Simulation summary

* N4NbRu2V [Cm], biaxially strained by +1.2% in the (001) plane: r2SCAN atomic volume 10.0 Å^3/atom
* ordered In0.2Al0.8Sb [R3m]: LDA (remark: doubtful: the result may owe much to the strain of another method's geometry) calculated Eg 0.61 eV
* FeNi [R-3m]: MACE-MPA-0 (machine-learned potential) atomic volume 11.4 Å^3/atom [experiment: FeNi (P4/mmm): volume = 11.49 Å³/atom (diffraction)]
* Cd4MnSe5 [R3m]: r2SCAN magnetic moment 0.50 μ_B/atom
* BrPZn2, nanosheet: RPBE (remark: doubtful) EA 3.67 eV
* CoCu [R-3m]: PBEsol density of states within about 0.2 eV of the Fermi energy 0.993 states/eV per atom, ⟨vF⟩ 3.383 10⁵ m/s, spin polarization near the Fermi level -65.66 %, maximum local spin moment 1.567 μ_B, energy difference ΔE with respect to the P2/m phase 4.25 meV/atom
* ReO3-type O3W, biaxially strained by +1.5% in the (001) plane: PBE (remark: without LO-TO splitting) highest phonon wavenumber at q = 0 (without LO–TO splitting) 543 1/cm
* Na4O4Ru [I4/m]: SevenNet-0 (machine-learned potential) elastic constant C11 17.47 GPa, elastic constant C12 38.64 GPa, elastic constant C13 37.02 GPa, elastic constant C33 91.19 GPa, elastic constant C44 17.41 GPa
* F6MnNaV [P42nm]: MACE-MPA-0 (machine-learned potential) lowest optical phonon frequency at Γ (imaginary shown as negative) 66.79 1/cm
* N6TiW5 [P-31m]: PBE lowest optical phonon frequency at Γ (imaginary shown as negative) 104.0 1/cm
* O6Pb2SnTi [Pmm2], +1% [100] uniaxial strain: MACE-MPA-0 (machine-learned potential) atomic volume 13.8 Å^3/atom
* hexagonal Br3CdCs: r2SCAN (remark: doubtful) directionally averaged hole effective mass (harmonic mean) 1.068 m_0
* fluorite-type Al2Au: PBEsol Debye temperature from elastic constants 296.1 K [experiment: Debye temperature = 297 K (CaF2 type, calorimetric, from 1.4-4.2 K heat capacity, low-temperature calorimetry)]
* Si6TaTiW [P2], +1.5% [001] uniaxial strain: PBEsol density of states within about 0.2 eV of the Fermi energy 0.348 states/eV per atom, strain energy 3.324 meV/atom, applied uniaxial stress (σ > 0 for tension) 5.215 GPa
* As5Ga3In3N [Pm], +1.6% strain along the [001] axis, no transverse cell relaxation: PET-OMat-S (machine-learned potential) strain energy 2.287 meV/atom, applied uniaxial stress (σ > 0 for tension) 1.861 GPa
* WMoS2Te2 [Cm], +1.5% biaxial strain in the (100) plane: rev-vdW-DF2 directionally averaged hole effective mass (harmonic mean) 1.175 m_0, strain energy 5.110 meV/atom, mean in-plane stress σ∥ (positive = tensile) 2.552 GPa